DFT-PBE run on Pd2HgSe3 (space group P-3m1) finished: density of states within about 0.4 eV of the Fermi level = 0.239 states/eV per atom
TPSS run on AgMg14Sb (space group P-6m2), uniaxial strain ε = -2% along [0001] finished: density of states within about 0.4 eV of the Fermi level = 0.391 states/eV per atom
DFT-PBE run on orthorhombic NiTiSi (space group Pnma) finished: density of states within about 0.4 eV of the Fermi level = 0.559 states/eV per atom
DFT-PBEsol run on AlCo2Ta (space group P4/mmm), ferromagnetically ordered finished: density of states within about 0.4 eV of the Fermi level = 0.804 states/eV per atom, spin polarisation near the Fermi level = 5.28 %, largest spin moment on one atom = 0.658 μB [experimental value: AlCo2Ta (Fm-3m): ordered moment = 0.75 μB (for Co)]
DFT-PBE run on IrRu2HfO8 (space group Pmmm), under biaxial strain of +1.5% in the (100) plane finished: density of states within about 0.4 eV of the Fermi level = 0.598 states/eV per atom, energy relative to the unstrained cell = 5.722 meV/atom, mean in-plane stress, positive in tension = 5.500 GPa
DFT-PBE run on CoNi3Si8 (space group C2/m), +2.4% shear strain between [010] and [100] finished: density of states within about 0.4 eV of the Fermi level = 0.218 states/eV per atom, energy relative to the unstrained cell = 1.194 meV/atom, shear stress = 1.175 GPa
DFT-PBEsol run on Pt2VSi3 (space group Pmc2_1), under biaxial strain of +2.4% in the (001) plane finished: density of states within about 0.4 eV of the Fermi level = 0.387 states/eV per atom, energy relative to the unstrained cell = 17.02 meV/atom, mean in-plane stress, positive in tension = 7.883 GPa
DFT (LDA) run on FeI2 (ferrous iodide) (space group P-3m1), under biaxial strain of -4.5% in the (0001) plane finished: density of states within about 0.4 eV of the Fermi level = 1.200 states/eV per atom, largest spin moment on one atom = 3.200 μB [experimental value: unstrained FeI2 (CdI2 type, P-3m1): ordered moment = 3.7 μB (for Fe)]
PBE+D3 run on Cd2SbBr (space group P3m1), P = 8 GPa finished: density of states within about 0.4 eV of the Fermi level = 0.215 states/eV per atom
DFT-r2SCAN run on SnInAu (space group Amm2), +2% strain along [001], no Poisson relaxation finished: density of states within about 0.4 eV of the Fermi level = 0.365 states/eV per atom, energy relative to the unstrained cell = 2.722 meV/atom, uniaxial stress, positive in tension = 1.871 GPa
AM05 run on Ga (space group R-3m) finished: density of states within about 0.4 eV of the Fermi level = 0.267 states/eV per atom
r2SCAN+SOC run on W3Si (space group P4_2/nbc) finished: density of states within about 0.4 eV of the Fermi level = 0.502 states/eV per atom
LDA (VWN) run on VSe2 (space group P-3m1) finished: density of states within about 0.4 eV of the Fermi level = 0.672 states/eV per atom, largest spin moment on one atom = 0.000 μB
DFT-PBE run on Al10MoW (space group P312), under biaxial strain of +2% in the (10-10) plane finished: density of states within about 0.4 eV of the Fermi level = 0.205 states/eV per atom, energy relative to the unstrained cell = 10.28 meV/atom, mean in-plane stress, positive in tension = 5.228 GPa
DFT-PBE run on GdAu3Al7 (space group R-3c) finished: density of states within about 0.4 eV of the Fermi level = 0.352 states/eV per atom, spin polarisation near the Fermi level = -39.76 %, largest spin moment on one atom = 6.989 μB
DFT-r2SCAN run on Si2CGe (space group P3m1), uniaxial strain ε = -1.5% along [0001] finished: density of states within about 0.4 eV of the Fermi level = 0.122 states/eV per atom, energy relative to the unstrained cell = 3.052 meV/atom, uniaxial stress, positive in tension = -4.423 GPa